| Crystal | Symmetry | System | experimental value | Functional | Remark | Result |
|---|---|---|---|---|---|---|
| CsLa2Te3 | P63/mmc | (10-10) surface | - | r2SCAN+rVV10 | - | surface energy per unit area 0.56 J/m² |
| tetragonal Ag3Ca5 | I4/mcm, #140 | - | - | r2SCAN+rVV10 | - | net magnetic moment μ 0.00 μ_B/atom |
| monoclinic ordered CuSiAsSe0.5S0.5 | Pm, #6 | H at an interstitial site (H_i) | - | the study of a defect (r2SCAN, against HSE06's band edges) | - | defect formation energy at mid-gap under the most favorable growth conditions 1.58 eV |
| half-Heusler ZrNiSn | F-43m | - | volume 18.91 Å³/atom (diffraction) | HSE06 hybrid DFT | - | V/N 18.9 Å³/atom |
| orthorhombic KSi2As2 | Immm, #71 | - | - | r2SCAN+rVV10 | - | V/N 27.1 Å³/atom |
| trigonal CdHfB | P-3m1, #164 | - | - | r2SCAN+rVV10 | - | bulk modulus B 127 GPa |
| orthorhombic CaLiSb | Pnma, #62 | - | - | HSE06 hybrid DFT | - | calculated E_g (direct) 1.17 eV; calculated E_g (with SOC) 1.00 eV |
| tetragonal Sn15Be8TiMg8P32 | P-4, #81 | - | - | r2SCANh | - | calculated E_gap 1.77 eV |
| triclinic Ba19Se21 | P-1, #2 | slab: large | - | RPBE | - | E_ads(H) from RPBE -0.23 eV |
| orthorhombic Hf5Sc5C2N8 | Cmmm, #65 | - | - | r2SCAN meta-GGA | - | bulk modulus B 242 GPa |
| rhombohedral RhFe3Mg2O8 | R-3m, #166 | - | - | r2SCAN+U | - | V/N 10.9 Å³/atom |
| orthorhombic LuFeO3 | Pnma | ion: Li, by: interstitial, directions: 1 | - | a learned potential (on structures that it relaxed and DFT didn't) | - | MLIP migration barrier of interstitial Li along the lowest-energy path 1.13 eV |
| monoclinic Al5GaSe6 | C2/m, #12 | - | - | r2SCAN+rVV10 | - | net magnetic moment μ 0.00 μ_B/atom |
| orthorhombic AuBaC8 | Pmmm, #47 | - | - | r2SCAN+rVV10 | - | crystallographic density D_x 5.62 g/cm^3; ΔE vs. competing phases 60 meV/atom; atomization energy per atom 6.89 eV atom⁻¹; electronic DOS g(E_F) 0.18 per eV per atom |
| tetragonal BeZrHfGe3Se | P4/nmm, #129 | - | - | r2SCAN meta-GGA | - | bulk modulus B 119 GPa |
| Ca3CdTe4O16 | P2 | - | - | r2SCAN meta-GGA | - | heat of formation -1.77 eV atom⁻¹ |
| orthorhombic Ti2RhGaLi2O8 | Cmc2_1, #36 | - | - | r2SCAN meta-GGA | - | heat of formation -2.44 eV atom⁻¹ |
| cubic In3Pd4Sb5 | P-43m, #215 | - | - | r2SCAN meta-GGA | - | shear modulus G 18 GPa; modulus of elasticity 50 GPa |
| rhombohedral SnCs6O (0001) surface | R3m, #160 | - | - | r2SCAN+rVV10 | - | surface energy per unit area 0.15 J/m² |
| trigonal W7Sb8S14 | P3, #143 | - | - | r2SCAN+D4 | - | V/N 24.8 Å³/atom |
| CaFe2O4 | Cmcm | - | CaFe2O4 (Pnma): bulk modulus 181 GPa (synchrotron powder diffraction in a diamond anvil cell) | r2SCAN+U | - | bulk modulus B 178 GPa |
| Sn5As6 | R3m | - | - | r2SCAN meta-GGA | - | heat of formation 0.00 eV atom⁻¹ |
| trigonal Al5GaSb6 | P31m, #157 | - | - | HSE06 with spin-orbit coupling | - | calculated E_gap 1.08 eV |
| FeCo7 | Fm-3m | - | - | r2SCAN meta-GGA | - | net magnetic moment μ 1.94 μ_B/atom |
| triclinic Th3La5Ge6 (1-21) surface | P1, #1 | - | - | r2SCAN meta-GGA | - | surface energy per unit area 1.05 J/m² |
| hexagonal Sn4CoNi8Te8 | P6_3/mmc, #194 | - | - | r2SCAN meta-GGA | the magnetic order is undecided | net magnetic moment μ 0.12 μ_B/atom |
| triclinic VAg2RbSe3S | P1, #1 | - | - | DD-r2SCANH with spin-orbit coupling | - | calculated E_gap 1.90 eV |
| rhombohedral HoNaGe2Te4 | R3m, #160 | - | - | r2SCAN+rVV10 | 4f levels left out | calculated E_gap 1.09 eV |
| Rh2O3(II) | - | - | Rh2O3 (I, R-3c): band gap 1.4 eV | HSE06 hybrid DFT | - | calculated E_gap 2.54 eV |
| trigonal Ta5Hf3C6N3 | P-31m, #162 | - | - | r2SCAN meta-GGA | - | calculated E_gap 0.00 eV |
| Cu2GeTeSe2 | Cc | - | - | r2SCAN+rVV10 | - | bulk modulus B 67 GPa |
| NaBaLaSiO5 | Ima2 | - | - | r2SCAN meta-GGA | - | shear modulus G 44 GPa; modulus of elasticity 112 GPa |